Calculated properties

| Compound | Space group | System | Method | Remark | Result | measured |
|---|---|---|---|---|---|---|
| lead zirconium oxide (PbZrO3) | Amm2 | +3.38% shear strain between [001] and [010] | WC | - | computed band gap 2.5 eV | - |
| VOCl | - | atomically thin sheet, +1% biaxial strain in its plane | HSE06 | doubtful: this k-mesh is coarse for a metal | ionization energy 7.2 eV | - |
| cobalt platinum silicide (CoPt2Si6) | P-3m1 | - | MACE-MPA-0 (machine-learned potential) | without LO-TO splitting | top zone-centre optical mode 355 cm⁻¹ | - |
| bismuth sulfide (Bi2S3) | R-3m | - | PET-OMAD-S+D3(BJ) (machine-learned potential) | - | average volume per atom 24 Å³ per atom | Bi2S3 (Pnma): volume 24.91 Å³/atom (diffraction) |
| Al-Cu compound Al2Cu | P-3m1 | +3% biaxial strain in the (11-20) plane | EAM (force field) | doubtful: it relaxed to a cell whose proportions differ from the given one's by over 8% | min. optical phonon freq. at Γ (imag. as negative) 87.20 cm⁻¹ | - |
| Mg5S3SeTe | Imm2 | - | LDA | - | formation energy from the elements -1.2 eV/atom | - |
| CsAuF2 | R-3m | - | PET-MAD-S 1.6 (machine-learned potential) | - | formation energy from the elements -1.5 eV/atom | - |
| ordered Al0.75Ga0.25N | Pm-3m | at 9 GPa | PET-OMat-S (machine-learned potential) | without LO-TO splitting | top zone-centre optical mode 693 cm⁻¹ | - |